Measurements on Mg2SiO4 (Pnma) find a volume of 10.37 Å³/atom (295 K, diffraction). According to HSEsol, forsterite (Mg2SiO4) in Pnma has a volume of 10.1 Å³/atom.